Computed values

Compound & Symmetry & System & Method & Result & experiment \\
\hline
trigonal Os5V3Si & P-31m, No. 162 & - & r²SCAN & formation energy -0.28 eV per atom & - \\
tetragonal HfRb2CsF7 & P4/mbm, No. 127 & compare: mixture & RPBE against the same mixture & energy in RPBE above the mixture of its competing phases 0.0 meV per atom & - \\
orthorhombic CoSO4 & Cmcm, No. 63 & - & PBE0 & band gap by PBE0 5.67 eV & - \\
Cs2TlBiF6 & Fm-3m & - & DD-RSH-CAM with spin-orbit coupling & theoretical excess of the least direct gap over the band gap by DD-RSH-CAM 0.00 eV & - \\
rhombohedral InCdRb3Cl6 & R-3c, No. 167 & - & r²SCAN+rVV10 & volume 30.4 Å³ per atom & - \\
BaZnOS & Cmcm & - & r²SCANh & theoretical least direct gap 3.70 eV; density 5.35 g/cm³; energy above competing phases -12 meV/atom & - \\
tetragonal RuCsP & P4/nmm, No. 129 & - & r²SCAN+rVV10 & magnetic moment 0.04 μB per atom & - \\
monoclinic TaCoO4 & P2/c, No. 13 & - & r²SCAN+U & volume 10.0 Å³ per atom & - \\
NiAs-type CrSe & - & - & r²SCAN & largest atomic moment 3.71 μB; magnetisation 1.21 T; size of the spin polarisation at Fermi level 100 %; lead of parallel spins over the best other order 28 meV per magnetic atom & ordered moment 2.9 μB (powder, for Cr, in the basal plane, neutron diffraction) \\
Au4I3Cl & Imm2 & - & rev-vdW-DF2 & formation energy -0.04 eV per atom & - \\
monoclinic Mg2CuBSe4 & Pc, No. 7 & - & HSE06 & theoretical least direct gap 2.81 eV & - \\
orthorhombic Be2NF & Pmmn, No. 59 & - & r²SCAN+rVV10 & magnetic moment 0.00 μB per atom & - \\
monoclinic MnKO2 & C2/m, No. 12 & double counting: following, kelvin: 600 & PBEsol+DMFT at 600 K, paramagnetic & paramagnet's gap by DMFT 2.5 eV; paramagnet's largest lasting local moment along one axis by DMFT 3.9 μB; largest instantaneous local moment along one axis by DMFT 4.00 μB & - \\
monoclinic TiLaSbO6 & C2, No. 5 & - & r²SCAN & magnetic moment 0.00 μB per atom & - \\
BaBeSi2O6 & Cc & - & HSE06 & theoretical least direct gap 7.29 eV & - \\
rhombohedral BiLaBa2O6 & R-3, No. 148 & - & r²SCANh & volume 16.9 Å³ per atom & - \\
orthorhombic GaPt4Mn2Ti & Cmmm, No. 65 & - & PBE & density 14.00 g/cm³; energy above competing phases 32 meV/atom; cohesive energy 5.34 eV/atom; states at Fermi level 0.52 per eV per atom & - \\
cubic PbLi3 & Fm-3m, No. 225 & - & r²SCAN & volume 18.5 Å³ per atom & volume 18.69 Å³/atom (diffraction) \\
orthorhombic V2MgO5 & Cmcm, No. 63 & - & r²SCAN+U & theoretical band gap 2.25 eV & - \\
orthorhombic SnSr3H2 & Cmcm, No. 63 & - & HSE06 & theoretical least direct gap 0.57 eV & - \\
orthorhombic Pt3NiY4 & Pmm2, No. 25 & no spin & r²SCAN & bulk modulus 101 GPa & - \\
orthorhombic HfPbO3 & Pnma, No. 62 & - & PBE & density 10.12 g/cm³; energy above competing phases 15 meV/atom; cohesive energy 6.25 eV/atom & - \\
monoclinic VCrCa2O6 & P2_1/c, No. 14 & - & r²SCAN+U & magnetic moment 0.00 μB per atom & - \\
monoclinic KOsP2O8 & C2/m, No. 12 & - & r²SCAN & formation energy -2.01 eV per atom & - \\